Calculated properties

Crystal & Symmetry & Case & Method & Volume [Å³/atom] & observed \\
\hline
tetragonal MnCo$_{3}$Pt$_{2}$Ni$_{2}$ & P$\bar{4}$m2, #115 & at p = 12 GPa & HSE06 & 12 & - \\
ScTe & P63/mmc & - & PBEsol & 24 & volume = 24.71 Å³/atom (293 K, diffraction) \\